We ran DFT (PBEsol) on a hafnium-for-niobium substitution in rock-salt CNb (1 out of 16) and found that its density of electronic states g(E) within roughly 0.4 eV on either side of the Fermi level is 0.355 states/eV per atom.

When the (1 0 0) facet of O4TiV (P-421m) (6.8 Å slab) is calculated with DFT (r2SCAN), the work function φ is 5.5 eV.

We ran DFT (PBEsol) on the (010) surface of Hf3O8 (Cmmm) (5.6 Å film) (remark: doubtful: it includes the strain energy of another functional's geometry) and found that its surface energy σ is 1.0 J/m2.

We ran DFT (r2SCAN) on a neutral aluminum antisite on the arsenic site (next to 3 Al and 1 Ga) in AlAs2Ga2P (P3m1) (supercell size: 24 atoms) and found that its calculated E_LUMO − E_HOMO is 0.000 eV.

When AgAs2Co (P-3m1) is calculated with SevenNet-l3i5 (machine-learned potential), the ΔHf is -0.1 eV atom⁻¹.

When a beryllium-for-gallium substitution in Al3As4Ga (P-43m) (1 out of 4) is calculated with DFT (PBEsol), the ΔE_sub is 0.9 eV.

We ran RPBE on Si2CGe (P3m1) and found that its density of electronic states g(E) within roughly 0.4 eV on either side of the Fermi level is 0.207 states/eV per atom.

We ran DFT-LDA on a nanosheet of Bi3SbSe3Te3 (Pm) (1L nanosheet) and found that its calculated direct band gap is 0.898 eV.

When the (11-20) facet of CMoTi (P3m1) (6.0 Å slab) is calculated with DFT (PBE), the nearest-neighbor distance averaged over all atoms is 2.048 Å, the slab thickness between the outermost nuclei is 4.529 Å and the minimum distance between any two atoms is 1.976 Å.

We ran r²SCAN+D3(BJ) on AlAsInP (P3m1) and found that its volume is 24 Å³ per atom.

We ran PET-MAD-S 1.6 (machine-learned potential) on Al4B2P5N (P1) and found that its volume is 15 Å³ per atom.

We ran DFT (PBE) on a neutral magnesium antisite on the gold site in B2 AuMg (Pm-3m) (supercell size: 32 atoms) and found that its average outward displacement of the defect's nearest neighbors is 0.113 Å and its largest displacement magnitude among host-lattice atoms is 0.158 Å.

We ran DFT-LDA on AsCdK4P (R3m) (remark: doubtful: it includes the strain energy of another functional's geometry) and found that its ΔHf is -0.4 eV atom⁻¹.

We ran DFT (PBEsol) on the (1 1 0) facet of tetragonal BMo (6.5 Å slab) and found that its density of electronic states g(E) within roughly 0.4 eV on either side of the Fermi level is 0.490 states/eV per atom.

Experimentally, BiITe (P3m1) has an optical gap of 0.46 eV (E parallel to c, possibly direct transition). We ran r²SCAN+D3(BJ) on BiITe (P3m1) and found that its calculated band gap is 1.5 eV.

We ran DFT (PBEsol) on the (11-20) surface of LaAgZnAs2 (P3m1) (8.6 Å film) and found that its nearest-neighbor distance averaged over all atoms is 2.603 Å, its slab thickness between the outermost nuclei is 6.855 Å and its minimum distance between any two atoms is 2.487 Å.

When Zn substituting for Al (next to 10 Al and 3 Co) in Co2Al5 (P63/mmc) (1 in 20) is calculated with DFT (PBEsol), the ΔE_sub is 0.5 eV.

We ran DFT (PBEsol) on a neutral phosphorus-site vacancy in AsIn3NP (P3m1) (supercell size: 24 atoms) and found that its density of electronic states g(E) within roughly 0.4 eV on either side of the Fermi level is 0.222 states/eV per atom.

We ran DFT (PBEsol) on Mg substituting for Ag (site 2 of 3) in LiAg2Br3 (P2/m) (1 in 8) and found that its lattice parameter a is 5.654 Å, its unit-cell edge length b is 5.624 Å, its lattice parameter c is 8.937 Å, its mean dopant–neighbour distance over the 6 closest atoms is 2.694 Å and its volume change per atom is 0.828 %.

When a neutral H interstitial in YNbO4 (P2/c) (24-atom cell, from the pure elements) is calculated with DFT (PBEsol) (remark: doubtful: it includes the strain energy of another functional's geometry), the formation energy E_f is 1.3 eV.

Measurements on AlAs (F-43m) find an ionisation energy of 6 eV. When the (1 1 0) facet of cubic AlAs (14.1 Å slab) is calculated with DFT (r2SCAN), the E_vac − E_VBM is 5.6 eV.

Experimentally, C (Fd-3m) has a volume of 5.67 Å³/atom (323 K, diffraction). We ran PET-OMat-S+D3(BJ) (machine-learned potential) on diamond (C) and found that its volume is 6 Å³ per atom.

When the (1 1 0) facet of C2Li4N3P (Amm2) (6.0 Å slab) is calculated with HSE06@PBE, the calculated direct band gap is 3.752 eV.

We ran HSE06@PBE on the (110) surface of antifluorite Li2Se (Fm-3m) (8.5 Å film) and found that its E_vac − E_CBM is 1.9 eV.

When Al2As8Ga5In (Cm) is calculated with DFT (r2SCAN), the directionally averaged hole effective mass (harmonic mean) is 0.168 m_0 and the formation energy referenced to the Cm phases of In3Ga5As8 and Al3Ga5As8 is 1.725 meV atom⁻¹.

When the (1 1 0) facet of B2 CoFe (Pm-3m) (9.9 Å slab) is calculated with DFT-LDA, the magnetization M is 2.2 μ_B/atom.

When the (11-20) facet of CNZr2 (R-3m) (4.9 Å slab) is calculated with DFT (PBE), the density of electronic states g(E) within roughly 0.2 eV on either side of the Fermi level is 0.406 states/eV per atom.

We ran EAM (force field) on the (0 1 0) facet of CoFe3NiPd (Cm) (3.6 Å slab) and found that its surface energy σ is 1.7 J/m2.

We ran PET-OMat-S (machine-learned potential) on Cd4SbSe5Te2Zn4 (Pmm2) (well-separated dopants) and found that its pairwise interaction energy ΔE_int (positive = repulsive) is 0.163 eV.

When a nanosheet of S8Sn3Zr (P2/m) (2 ML) is calculated with PBE+D3(BJ), the E_vac − E_VBM is 6.6 eV.

When the (001) surface of orthorhombic NiGe (Pnma) (8.8 Å film) is calculated with DFT (PBE), the density of electronic states g(E) within roughly 0.2 eV on either side of the Fermi level is 0.513 states/eV per atom.

When a neutral yttrium-site vacancy in GeTiY (P4/nmm) (supercell size: 24 atoms) is calculated with optB88-vdW, the density of electronic states g(E) within roughly 0.4 eV on either side of the Fermi level is 1.117 states/eV per atom.